Crystal  Symmetry  Case  Theory  Remark  Result  measured
SrCa5Ag6  P2/m  neutral Ag vacancy (next to 6 Ag, 6 Ca and 2 Sr), 24-atom cell, from the pure elements  BEEF-vdW  doubtful: it includes the strain energy of another functional's geometry  ΔEf 0.80 eV  -
NiCo2Ir  P-6m2  (11-20) surface plane, slab thickness = 3.9 Å  DFT (LDA)  -  DOS near EF (about ±0.2 eV) 1.782 states/eV per atom; DOS spin polarization near EF -42.80 %; largest atomic spin magnetic moment 1.938 μB  -
InScN2  P3m1  (11-20) surface plane, slab thickness = 3.6 Å  HISS  -  calculated E_gap 2.85 eV  -
CuNi5  P4/mmm  (101) surface plane, slab thickness = 9.6 Å  DFT (LDA)  doubtful: it includes the strain energy of another functional's geometry  surface energy σ 2.71 J/m²  -
Zn5HgS4Se2  P1  neutral S antisite on the Se site (next to 4 Zn), pure-element reservoirs, 24-atom supercell  DFT-r2SCAN  -  ΔEf -0.19 eV  -
Sn2Ni  Fm-3m  neutral Ni vacancy, 24 atoms/cell  DFT (LDA)  doubtful  DOS near EF (about ±0.4 eV) 0.405 states/eV per atom  -
GaZn8Ni6  R-3  (10-11) surface plane, slab thickness = 11.1 Å  DFT-PBEsol  -  work function Φ 4.43 eV  -
Cu3SrGe2  C2/m  (100) surface plane, slab thickness = 7.1 Å  BEEF-vdW  -  calculated E_gap 0.00 eV  -
HgSnAs2  I-42d  neutral He interstitial, 32-atom cell, from the pure elements  DFT-HSE06  doubtful: it includes the strain energy of another functional's geometry  ΔEf 0.62 eV  -
Ta5W2VC8  Cm  neutral C vacancy (next to 2 Ta, 2 V and 2 W), 48-atom cell  DFT-PBEsol  -  DOS near EF (about ±0.4 eV) 0.393 states/eV per atom  -
MoO3-II  P21/m  Y substituting for Mo, 1 in 8  rVV10  doubtful  calculated maximum gap around the Fermi energy 1.084 eV  undoped MoO3 (orthorhombic layered, Pnma): band gap = 3.0 eV
Pb2SeTe  Pmmn  -  DFT-HSE06  -  atomic volume 32.0 Å^3/atom  -
TiCoPt2Al2  Pm  -  DFT-r2SCAN  -  atomic volume 14.0 Å^3/atom  -
Ga2Ni2Sr  -  slab model of the (101) surface, thickness ≈ 12 Å, indices referred to the ordered cell, In substituted for the outermost Ga  DFT-PBEsol  -  mean nearest-neighbour distance 2.478 Å; out-of-plane distance between the outermost atoms 11.30 Å; nearest-neighbour distance from a substitution site to the rest of the slab 2.459 Å  -
NbAg  Pm-3m  -  PBEsol+DMFT  -  largest long-lived d-shell local moment in the paramagnetic state 0.250 μB; highest instantaneous on-site magnetic moment of the d electrons 1.849 μB; quasiparticle mass enhancement 1.208  -
ZrCu2Zn  Fm-3m  (110) surface, 10.8 Å film  HSE12s  -  calculated E_gap 0.00 eV  -
NiAu3As8  R-3  neutral As vacancy (next to 1 As, 2 Au and 1 Ni), 24-atom cell  DFT-HSE06  -  DOS near EF (about ±0.4 eV) 0.353 states/eV per atom  -
Al2IrRu3Ta2  P4mm  (110) surface plane, slab thickness = 10.8 Å  DFT-r2SCAN  -  mean nearest-neighbour distance 2.598 Å; z_max − z_min of the slab's atomic positions 9.004 Å; shortest nearest-neighbor distance 2.474 Å  -
NbTa2Hf3C6  P-1  B-on-C substitution (next to 3 Hf, 2 Nb and 1 Ta), substituted fraction x = 1/12  DFT-PBEsol  -  DOS near EF (about ±0.4 eV) 0.274 states/eV per atom  -
TlCdCrCl6  P312  (11-20) surface, 13.0 Å film  HSE12  -  VBM depth below vacuum 8.30 eV  -
Pt2HfMgSbAs  Fdd2  -  PET-OMAD-S (machine-learned potential)  -  atomic volume 20.0 Å^3/atom  -
Zn2Cu2Mg3P4  P-3m1  S-on-P substitution (3-fold site), substituted fraction x = 1/12  DFT-r2SCAN  -  unit-cell parameter a 3.909 Å; cell parameter along the c axis 13.61 Å; average nearest-neighbor distance at the 3-coordinate dopant site 2.276 Å; volume change per atom 0.584 %  -
Al2Co2RhIrTi2  P-4m2  Hf-on-Ti substitution, substituted fraction x = 1/8  DFT-r2SCAN  -  DOS near EF (about ±0.4 eV) 0.298 states/eV per atom; DOS spin polarization near EF 95.58 %; total spin magnetic moment of the cell 8 μB; largest atomic spin magnetic moment 1.286 μB  -
PdNb3S6  R-3  (11-20) surface plane, slab thickness = 8.7 Å  DFT-r2SCAN  -  surface energy σ 0.40 J/m²  -